{"formula": "O vacancy near the interface of m-HfO2(001) on a-SiO2", "case": "0.6 Å from interface 1 in a-SiO2, coordinated by 1 Hf and 1 Si", "xc": "HISS", "remark": "one site in one model; the same calculation in HSE06 missed its lab check", "(+2/0) charge transition level above the VBM of monoclinic HfO2 [eV]": 4.78, "(0/-1) charge transition level above the VBM of monoclinic HfO2 [eV]": 6.17}
{"formula": "macedonite (lead titanium oxide)", "case": "Ta interstitial (Ta_i)", "xc": "hybrid DFT (HSE06)", "remark": "a lower state may be missing; spin-orbit coupling matters here, and is left out; a less sure level; less sure for a partly filled d or f shell; a charge may not be stable; the host's gap is unsure; the guest may have taken a host atom's site; this method missed its lab check", "ε(+4/+3) − E_v [eV]": 2.35, "E_c − ε(+4/+3) [eV]": 0.80, "ε(+3/+2) − E_v [eV]": 2.50, "E_c − ε(+3/+2) [eV]": 0.64}
{"formula": "inward diffusion of O at the Ni/Si-terminated NiSi(111) surface", "case": "axes b < a < c, the most weakly bound atom of an adsorbed layer of 5.2 O atoms/nm² (4 per cell), with the others left on the surface, from its most stable site on the surface to that up to 2.15 Å deep", "xc": "rev-vdW-DF2", "remark": "not checked against measurements; the layer reconstructs the surface, and other reconstructions may be lower; rough, as the saddle is mainly a motion of other atoms; the saddle leads to a state with a displaced host atom", "ΔE_ZPE (transition state minus initial state) [eV]": -0.03, "attempt frequency ν_0 (T = 300 °C) [s⁻¹]": 8.1e+12}
{"formula": "amorphous InGaZnO4", "case": "O atom (bonded to 1 Ga and 3 Zn; 2.37 Å from the defect) at interstitial H (charge -1; as a hydroxyl; nearest metals Zn at 2.1 Å, Ga at 2.4 Å, In at 2.5 Å, Zn at 2.6 Å and Zn at 2.7 Å)", "xc": "DFT (r2SCAN)", "remark": "not checked against measurements; a learned potential made the glass; metals trap two of the electrons, and in HSE06 such forms are almost never as stable as charge +1; includes a lasting rearrangement of the glass; without the cell's charged background, about 0.2 eV higher per unit of positive charge; with the core hole its sign may differ", "initial-state O 1s binding energy relative to the average for oxygen in the defect-free film [eV]": -0.26, "O 1s BE shift (initial state only, same atom, defective minus pristine) [eV]": 0.00}
{"formula": "H/t-WSi2(112) adlayer system with atomic H on the Si termination", "case": "cell cross-section 1.24 nm^2", "xc": "r²SCAN+rVV10//rev-vdW-DF2", "remark": "not checked against measurements; the surface itself rearranges; may be far too high, as forms that rebuild the surface were set aside", "integral formation energy per adsorbate at 23.3 nm⁻², referred to gaseous H2 [eV]": -0.08}
{"formula": "isolated Be⁰–Ne⁰ atom pair", "case": "lowest state found, referenced to the free atoms", "xc": "scalar-relativistic CCSD(T)", "remark": "not checked against measurements", "interaction potential at an internuclear distance of 0.05 Å [eV]": 8352.6, "interaction potential at an internuclear distance of 0.07 Å [eV]": 5366.1, "interaction potential at an internuclear distance of 0.1 Å [eV]": 3236.1, "interaction potential at an internuclear distance of 0.125 Å [eV]": 2290.1, "interaction potential at an internuclear distance of 0.15 Å [eV]": 1687.7, "interaction potential at an internuclear distance of 0.2 Å [eV]": 995.4}
{"formula": "the first transition state in the aqueous cleavage of the Si-O bond of Si(NH2)2(OH)-OSiH3 (a cluster model of silicon oxynitride) by HF2⁻", "case": "3 further explicit waters, etchant at 1 mol/L, associative path; at this point: Si-F forms", "xc": "B3LYP-D4/C-PCM", "Si(central)–O(leaving) bond length [Å]": 1.633, "magnitude of the imaginary wavenumber [cm^-1]": 90, "bond-forming Si–F distance [Å]": 2.506, "entering group–reaction centre–leaving group angle [°]": 175}
{"formula": "non-crystalline silicon oxycarbide containing 9 atom % C but no H (simulation cell Si42C10O64)", "case": "one N2 molecule", "xc": "rev-vdW-DF2 on r²SCAN+rVV10 geometries", "remark": "not checked against measurements; the glass is a bond-switching model; for the intact gas, which may also react with the glass; in some cells the top is approximate, as no saddle converged", "permeation energy barrier ΔE_perm (top of the easiest pathway through the glass, with the free gas as zero), median value for 5 cells [eV]": 0.78, "diffusion energy barrier ΔE_diff (top of the easiest pathway through the glass, with the lowest-energy site as zero), median value for 5 cells [eV]": 1.09}
{"formula": "rock-salt ScAs", "sg": "Fm-3m", "xc": "DFT (r2SCAN)", "lattice parameter along the a axis [Å]": 5.474, "experimental value": "a = 5.464 Å (diffraction)"}
{"formula": "a free-standing (111) film of 5 cation layers cut from polar orthorhombic (Pca21) HfO2", "case": "polar axis c, with 1 NH3 taken up on each face per 45 Å² cell", "xc": "r²SCAN+rVV10", "remark": "not checked against measurements", "bulk energy of the parent phase with respect to monoclinic P21/c bulk [meV per cation]": 44.8}
{"formula": "gas-phase oxidative addition Ir(EtCp) + SiH2Cl2 → Ir(SiH2Cl)(EtCp)Cl", "xc": "ωB97X-D3(BJ)", "Hirshfeld charge on Ir in the product [e]": 0.11}
{"formula": "wet-etch step in which aqueous H3O⁺ cleaves the Si-Si bond of the Si cluster model SiH2(SiH3)-SiH3 by acid hydrolysis", "case": "adduct-free direct pathway, 1 M etchant, 3 added explicit waters", "xc": "r²SCAN-D4/SMD//B3LYP-D4", "remark": "this method missed its lab check; the change with temperature is unreliable; probably too high, as the hydronium must stay beside the bond", "log10 of the reaction rate per bond in 1/s from the Eyring equation at 80 °C with 1 M etchant": -13.6, "log10 of the reaction rate per bond in 1/s from the Eyring equation at 160 °C with 1 M etchant": -10.5}
{"formula": "isolated Pd atom on a suspended pristine 1T-HfS2 monolayer", "xc": "r²SCAN+rVV10", "remark": "this method missed its lab check", "E_bind at the most favourable binding site, free-atom reference, positive when bound [eV]": 3.67, "E_f at the lowest-energy site (μ_Pd = bulk Pd) [eV]": 0.77}
{"formula": "gaseous TiF2(NMe2)", "case": "name: (dimethylamido)difluorotitanium", "xc": "ωB97X-D3(BJ)", "charge on the Ti atom from Hirshfeld population analysis (HPA) [e]": 0.63, "Hirshfeld charge per F atom [e]": -0.28, "net charge on the dimethylamino ligand from Hirshfeld population analysis [e]": -0.07, "Ti Hirshfeld spin population": 1.00, "Hirshfeld spin population on each F atom": 0.00, "Hirshfeld spin population of the NMe2 group": -0.01}
{"formula": "SiGe", "sg": "F-43m", "case": "recoiling Si atom, bonded to 4 Ge, 144-atom cell at 0 K, kicked along [0.27 -0.77 1], 48° from pointing at a bonded neighbour, on a line that passes 1.0 Å from the Si atom 3.8 Å ahead", "xc": "r²SCAN molecular dynamics", "peak kinetic energy of the most energetic secondary recoil for a primary recoil of 6.91 eV [eV]": 2.3, "peak kinetic energy of the most energetic secondary recoil for a primary recoil of 8.29 eV [eV]": 2.6, "peak kinetic energy of the most energetic secondary recoil for a primary recoil of 9.95 eV [eV]": 1.9, "peak kinetic energy of the most energetic secondary recoil for a primary recoil of 10.9 eV [eV]": 1.1, "peak kinetic energy of the most energetic secondary recoil for a primary recoil of 11.9 eV [eV]": 0.8}
{"formula": "wurtzite gallium(III) nitride", "sg": "P63mc, hexagonal", "case": "Cr on the Ga site (Cr_Ga), charge 0, spin 3/2, about C1 symmetry, nucleus: Ga with 4 N at 1.92 to 1.95 Å, 3.23 Å from the atom with the most spin", "xc": "r²SCAN on HSE06 geometries", "⁶⁹Ga quadrupolar coupling constant C_Q [MHz]": 3.15, "spin-up minus spin-down electron count in the atom's Voronoi cell [electrons]": 0.016}